* Y₃GaN₄ [R3̄m]: MACE-MPA-0 (machine-learned potential) lowest ω_opt(Γ) (< 0 if imaginary) 63.38 cm-1
* GeSiO₄ [Cmmm]: HSE06 theoretical Eg 4.70 eV
* Ga5P3As2 [Imm2]: PBE0+D4 theoretical Eg 2.80 eV; vs experiment: GaAs0.4P0.6 (alloy, F-43m): band gap 2.1 eV (300 K)
* copper antimony ditelluride [R3̄m]: PW91 (remark: doubtful: it includes the strain energy of another functional's geometry) formation energy from the elements 0.01 eV per atom
* HfZrGe₂O₈ [I4̄], at 10 gigapascals: PBE cell volume per atom 10.2 Å³ per atom
* Fe₂Co₂Ni [C2/m], at 10 gigapascals: PBE total magnetic moment per atom 1.78 μ_B/atom
* zinc orthostannate [Pbam], with the lattice vectors of Cd₂SnO₄: PBEsol average distance from each atom to its closest neighbor 2.048 angstrom, average distance from the Zn site to its 6 nearest neighbors 2.454 angstrom
* titanium aluminum carbide 312 MAX phase: PBEsol bulk elastic modulus 168 GPa; vs experiment: bulk modulus 156 GPa (MAX phase)
* MnMgOS [Cm], with the lattice vectors of MnFeOS: PBE average distance from each atom to its closest neighbor 2.053 angstrom, d_avg (Mg site to first-shell neighbours) 1.898 angstrom
* D022 titanium trialuminide, biaxial ε∥ = -1.5%, (001) plane: PBEsol cell volume per atom 15.2 Å³ per atom
* CdSiCS [P3m1], uniaxial strain ε = -0.5% along [0001]: r²SCAN me* 0.31 m0
* SnSiGe₂ [I4̄2d], biaxial ε∥ = +3%, (001) plane: PET-OMAD-S (machine-learned potential) cell volume per atom 25.1 Å³ per atom
* titanium monosilicide [Cmmm], biaxial ε∥ = +1.5%, (001) plane: PBE lowest ω_opt(Γ) (< 0 if imaginary) 123.8 cm-1
* Bi4S3Te3, sheet, +2.4% biaxial strain in its plane: PBE+D3(BJ) ionization energy 5.64 eV
* SnCSi₆ [R3m]: PBE elastic stiffness c44 53.11 GPa, Voigt-Reuss-Hill Poisson ratio ν_VRH 0.243, empirically estimated Vickers hardness 8.615 GPa, vL (polycrystal) 7.181 km/s, transverse elastic wave velocity in the polycrystal 4.185 km/s, Debye temperature from elastic constants 517.3 K
* tin triphosphide [R3̄m], at 4 gigapascals: r²SCAN DOS within ~0.2 eV of EF 0.215 states/eV per atom
* Na₂CuClBr₂ [P3m1]: PBE+D3(BJ) formation energy from the elements -1.27 eV per atom
* CuPt-type InGaP₂: LDA cell volume per atom 22.3 Å³ per atom
* MoRh [R-3m], +2% biaxial strain in the (0001) plane, other dimensions held: r²SCAN DOS within ~0.2 eV of EF 0.892 states/eV per atom, Fermi velocity averaged over the Fermi surface 6.035 10⁵ m/s
* Ba2CoWO6 [Fm-3m], +1.5% biaxial strain in the (001) plane, other dimensions held: PBEsol total magnetic moment per atom 0.30 μ_B/atom; vs experiment: unstrained Ba2CoWO6 (Fm-3m): saturation moment per atom 0.21 μB (in a saturating field, 1.6 K, pulsed-field magnetization)
* MgZnO₂ [P3m1]: PBEsol cell volume per atom 11.9 Å³ per atom
* Na₄H₃F [Pm3̄m], uniaxial strain ε = +0.5% along [110]: PBE theoretical Eg 3.86 eV
* AgCuBr2 [P3m1], +1% biaxial strain in the (0001) plane: GFN1-xTB (tight binding) elastic strain energy 0.822 meV atom⁻¹, average in-plane stress (tensile positive) 0.472 GPa
* NbW₅ [Cmmm], at 12 gigapascals: rVV10 DOS within ~0.2 eV of EF 0.399 states/eV per atom
* Zr₂VC [P6₃/mmc]: PBE total magnetic moment per atom 0.28 μ_B/atom
* TiIrCo₂ [P4/mmm]: r²SCAN formation energy from the elements -0.35 eV per atom
* TiTaSi₂ [R3̄m], biaxial ε∥ = +2%, (0001) plane: PBE DOS within ~0.2 eV of EF 0.611 states/eV per atom, Fermi velocity averaged over the Fermi surface 4.065 10⁵ m/s, elastic strain energy 3.530 meV atom⁻¹, average in-plane stress (tensile positive) 1.565 GPa
* w-boron nitride: PBEsol elastic stiffness c33 1046 GPa, elastic stiffness c44 333.1 GPa, Voigt-Reuss-Hill Poisson ratio ν_VRH 0.123, empirically estimated Vickers hardness 58.77 GPa, vL (polycrystal) 16.07 km/s, transverse elastic wave velocity in the polycrystal 10.54 km/s; vs experiment: Knoop hardness 3400 kgf/mm² (wurtzite), longitudinal speed of sound 16 km/s (wurtzite, orientational average, inelastic X-ray scattering), transverse speed of sound 11450 m/s (wurtzite, orientational average, inelastic X-ray scattering); BN (F-43m): Poisson's ratio 0.12 (single crystal, dense-aggregate value from single-crystal elastic constants)
* MgHfZr₂ [Pmm2], at 2 gigapascals: PBEsol cell volume per atom 21.4 Å³ per atom
* AgSnF₆ [P1̄], biaxial ε∥ = -1.5%, (001) plane: SevenNet-l3i5 (machine-learned potential) (remark: doubtful: it relaxed to a cell whose proportions differ from the given one's by over 8%) cell volume per atom 16.1 Å³ per atom; vs experiment: unstrained AgSnF6 (P-1): volume 14.73 Å³/atom (diffraction)
* silicon dioxide [P6₂22]: RPBE cell volume per atom 14.2 Å³ per atom; vs experiment: volume 13.23 Å³/atom (diffraction)
* ZnSnS₂ [P4/nmm], at 2 gigapascals: r2SCAN+rVV10 (remark: doubtful) cell volume per atom 22.5 Å³ per atom